Simulation summary

Calculations on L12 Rh3Ta (space group Pm-3m, cubic) (-1.2% uniaxial strain along [110]) with HSE06 yield an average volume per atom of 14.2 Å³/atom. In experiments on unstrained Rh3Ta (Pm-3m), the volume is 14.38 Å³/atom (diffraction).
With BEEF-vdW, we obtain for GaHg3Ba2 (space group Pmm2, orthorhombic) an average volume per atom of 33.3 Å³/atom.
Calculations on ZnRu2Sc3 (space group P4/mmm, tetragonal) with r2SCAN yield an average volume per atom of 17.1 Å³/atom.
With r2SCAN, we obtain for PbLi2GeSe2S2 (space group Fmm2, orthorhombic) an average volume per atom of 22.4 Å³/atom.
Calculations on rhombohedral perovskite AlLaO3 (+0.8% biaxial strain in the (10-10) plane) with r2SCAN yield an average volume per atom of 11.0 Å³/atom. In the lab, unstrained AlLaO3 (R-3c) shows a volume of 11.05 Å³/atom (diffraction).
Calculations on Pb3MgPtTe5 (space group R3m) with PET-OMat-S (machine-learned potential) yield an average volume per atom of 30.2 Å³/atom.
Calculations on CsCl-type ZnLu with HISS yield an average volume per atom of 21.5 Å³/atom. In experiments on ZnLu (Pm-3m), the volume is 21.27 Å³/atom (diffraction).
With LDA, we obtain for AgZr2Sn (space group I4/mmm) an average volume per atom of 19.6 Å³/atom.
Calculations on Al3Co2Ag (space group P4/mmm, tetragonal) with r2SCAN yield an average volume per atom of 12.9 Å³/atom.
Calculations on AgB (space group R-3m, rhombohedral) with PET-OMAD-S (machine-learned potential) yield an average volume per atom of 11.7 Å³/atom.
Calculations on LiAg5 (space group Pmmm, orthorhombic) with MACE-MPA-0 (machine-learned potential) yield an average volume per atom of 17.6 Å³/atom.
Calculations on Cu3W (space group P6_3/mmc, hexagonal) with MACE-MPA-0 (machine-learned potential) yield an average volume per atom of 12.9 Å³/atom.
Calculations on In3Ta (space group I4/mmm, tetragonal) with optB86b-vdW yield an average volume per atom of 20.8 Å³/atom.
With optB88-vdW, we obtain for Hf4AsN2S (space group P-6m2, hexagonal) an average volume per atom of 14.9 Å³/atom.
With SevenNet-l3i5 (machine-learned potential), we obtain for Fe2Pd3Zn (space group P4/mmm) an average volume per atom of 14.1 Å³/atom.
With PBEsol, we obtain for Al3CuSc2 (space group Cm, monoclinic) an average volume per atom of 17.3 Å³/atom.
With PBEsol, we obtain for Y2AsN (space group P4/mmm, tetragonal) an average volume per atom of 19.4 Å³/atom.
Calculations on Ta4Nb4NiPd3 (space group I4mm) with PET-OMAD-S (machine-learned potential) yield an average volume per atom of 16.3 Å³/atom.
Calculations on Be2Sn2PAs3 (space group C2) with MACE-MPA-0 (machine-learned potential) yield an average volume per atom of 21.9 Å³/atom.
With r2SCAN, we obtain for Rb2S (space group P4_2/mnm, tetragonal) an average volume per atom of 47.5 Å³/atom. As measured, Rb2S (Fm-3m) has a volume of 37.31 Å³/atom (diffraction).
Calculations on ZnSn3Se4 (space group Amm2, orthorhombic) with vdW-DF2 yield an average volume per atom of 31.4 Å³/atom.
With PET-OMat-S (machine-learned potential), we obtain for HfAg2SeTe2 (space group Cmc2_1, orthorhombic) an average volume per atom of 26.3 Å³/atom.
Calculations on Re3Si4 (space group I4/mmm) with HISS+SOC yield an average volume per atom of 12.7 Å³/atom.
Calculations on Zr3C (space group Immm, orthorhombic) with LDA yield an average volume per atom of 18.3 Å³/atom.